First-principles data

Crystal	Functional	Result	expt.
β-quartz germania	SCAN	calculated minimum direct band gap 3.862 eV	GeO2 (rutile, P42/mnm): band gap 4.68 eV (10 K, optical absorption)
fcc palladium	optB88-vdW	bulk modulus K 175 GPa	bulk modulus 180.8 GPa (fcc)